Calculated properties

Cd7HgS4Se4 (space group P1) / r2SCAN / lattice constant a 4.256 Å / lattice constant b 8.136 Å / lattice constant c 13.21 Å
Hf2TiSe3Te3 (space group P3m1), As substituting for Te (site 3 of 3), 1 in 12 / r2SCAN+D3(BJ) / lattice constant a 3.780 Å / lattice constant c 19.40 Å / mean distance from the doped site to its 3 nearest neighbours 2.510 Å / change in volume per atom -0.764 %
rhombohedral SnTi<sub>4</sub>Te<sub>8</sub> (space group R-3m) / r2SCAN / lattice constant a 7.695 Å / lattice constant c 22.86 Å
orthorhombic InAu<sub>3</sub> (space group Pmmn) / PBEsol (remark: doubtful: the k-mesh, or the interpolation on it, may be too coarse) / lattice constant a 4.686 Å / lattice constant b 5.890 Å / lattice constant c 5.189 Å; vs experiment: a = 4.746, b = 5.864, c = 5.168 Å (diffraction, on the paper's own axes)
V2Ti2MoC5 (space group R3m) / r2SCAN / lattice constant a 3.006 Å / lattice constant c 37.00 Å
tetragonal NbTi<sub>5</sub>Sb<sub>2</sub> (space group P-4m2) / r2SCAN / lattice constant a 5.224 Å / lattice constant c 5.210 Å / density 6.725 g/cm³ / mean distance to the nearest neighbour 2.680 Å / mean distance from Nb to its 14 nearest neighbours 3.028 Å
Ca2ZrPd9 (space group P4/mmm) / r2SCAN / lattice constant a 4.057 Å / lattice constant c 12.20 Å
tetragonal Al<sub>2</sub>Co<sub>3</sub>Mn (space group P4/mmm), Hg incorporated on the Al sublattice (Hg<sub>Al</sub>), 1 out of 8 / r2SCAN / lattice constant a 2.883 Å / lattice constant c 8.550 Å / mean distance from the doped site to its 8 nearest neighbours 2.567 Å / change in volume per atom 3.007 %
orthorhombic NiPt<sub>6</sub>Co<sub>2</sub> (space group Fmmm) / r2SCAN / lattice constant a 3.841 Å / lattice constant b 11.34 Å / lattice constant c 11.54 Å
Ti6RuCu5 (space group P4mm) / r2SCAN / lattice constant a 3.117 Å / lattice constant c 17.55 Å
Ba6AgN (space group R-3) / r2SCAN / lattice constant a 7.670 Å / lattice constant c 22.14 Å
germanium-III, Pb at a substitutional site (Pb<sub>Ge</sub>) (site 1 of 2), 1 out of 48 / r2SCAN / lattice constant a 5.977 Å / lattice constant c 7.138 Å / mean distance from the doped site to its 4 nearest neighbours 2.690 Å / change in volume per atom 1.295 %
hexagonal Ga<sub>3</sub>La (space group P6<sub>3</sub>/mmc) / r2SCAN / lattice constant a 6.645 Å / lattice constant c 4.524 Å
hexagonal Al<sub>3</sub>Pd<sub>2</sub>RhHf<sub>3</sub> (space group P-62m) / r2SCAN / lattice constant a 7.076 Å / lattice constant c 3.567 Å / density 10.01 g/cm³ / mean distance to the nearest neighbour 2.654 Å / shortest distance between two atoms 2.530 Å
cubic InAuZr (space group F-43m) / r2SCAN / lattice constant a 6.468 Å
KLaTi2O6 (space group Amm2) / PBEsol / lattice constant a 7.798 Å / lattice constant b 5.494 Å / lattice constant c 5.495 Å
tetragonal Ni<sub>2</sub>YGeP (space group I4mm) / r2SCAN / lattice constant a 3.937 Å / lattice constant c 9.601 Å
DyCoIn5 (space group P4/mmm, No. 123), Mg_In (12-fold site), site fraction 1/20 / PBEsol / lattice constant a 4.520 Å / lattice constant c 7.322 Å / mean distance from the doped site to its 12 nearest neighbours 3.162 Å / change in volume per atom -0.270 %
triclinic rhenium ditelluride (space group P-1) / HSE06+D3 / lattice constant a 6.969 Å / lattice constant b 7.094 Å / lattice constant c 7.439 Å / density 9.654 g/cm³ / mean distance to the nearest neighbour 2.632 Å / mean spacing of the layers 7.021 Å; vs experiment: ReTe2 (orthorhombic, Pbca): density = 9.712 g/cm³ (X-ray density)
K2NiF4-type C2S (space group I4/mmm), Ru incorporated on the Si sublattice (Ru<sub>Si</sub>), 1 out of 5 / r2SCAN / lattice constant a 3.640 Å / lattice constant c 11.63 Å / mean distance from the doped site to its 6 nearest neighbours 1.951 Å / change in volume per atom 4.106 %
monoclinic In<sub>5</sub>Ni<sub>6</sub>Mg (space group C2/m) / r2SCAN / lattice constant a 13.84 Å / lattice constant b 6.195 Å / lattice constant c 4.384 Å / density 8.837 g/cm³ / mean distance to the nearest neighbour 2.653 Å / β of the conventional cell 108.1 °
tetragonal Ga<sub>2</sub>Ni<sub>3</sub>IrMn<sub>2</sub> (space group P-4m2) / PBEsol / lattice constant a 3.824 Å / lattice constant c 6.650 Å
Ga<sub>2</sub>SeS, two-dimensional crystal / r2SCAN / lattice constant a 3.682 Å / lattice constant b 6.368 Å / height between the outermost atoms 4.822 Å
cubic aluminum orthovanadate (space group F-43m), Se incorporated on the O sublattice (Se<sub>O</sub>), 1 out of 16 / PBEsol / lattice constant a 7.796 Å / mean distance from the doped site to its 2 nearest neighbours 2.339 Å / change in volume per atom -6.243 %